Simulation summary

ordered Ge0.75Si0.25 (space group Pmma), (010) plane strained biaxially by -1.5%
functional: GGA-PBEsol
remark: without LO-TO splitting
highest-frequency Γ mode without LO–TO splitting: 400 cm⁻¹

trigonal BaSi2, (10-10) plane strained biaxially by +1.5%
functional: r²SCAN
remark: without LO-TO splitting
highest-frequency Γ mode without LO–TO splitting: 399 cm⁻¹
lab value: BaSi2 (orthorhombic, Pnma): highest zone-centre phonon = 486 cm⁻¹ (film, Raman microscopy)

NaCuInGaTe4 (space group I-4)
functional: PET-OMAD-S (machine-learned potential)
remark: without LO-TO splitting
highest-frequency Γ mode without LO–TO splitting: 199 cm⁻¹

ordered Cs0.5Rb0.5YSe2 (space group P-6m2)
functional: GGA-PBEsol
remark: without LO-TO splitting
highest-frequency Γ mode without LO–TO splitting: 225 cm⁻¹

Cu2O (space group Pn-3m), under +4.5% shear between [110] and [001]
functional: rigid-ion Morse (force field)
remark: without LO-TO splitting
highest-frequency Γ mode without LO–TO splitting: 707 cm⁻¹
lab value: unstrained Cu2O (cuprite, Pn-3m): highest zone-centre phonon = 605 cm⁻¹ (single crystal, infrared reflectance with Kramers-Kronig transformation)

wurtzite CdO (space group P63mc)
functional: SevenNet-0 (machine-learned potential)
remark: without LO-TO splitting
highest-frequency Γ mode without LO–TO splitting: 419 cm⁻¹
lab value: CdO (rocksalt, Fm-3m): highest zone-centre phonon = 262 cm⁻¹ (infrared measurements)

ScNiF6 (space group R-3)
functional: GGA-PBEsol
remark: doubtful; without LO-TO splitting
highest-frequency Γ mode without LO–TO splitting: 611 cm⁻¹

ZnC4H4SeS3 (space group P1)
functional: r²SCAN
remark: without LO-TO splitting
highest-frequency Γ mode without LO–TO splitting: 3083 cm⁻¹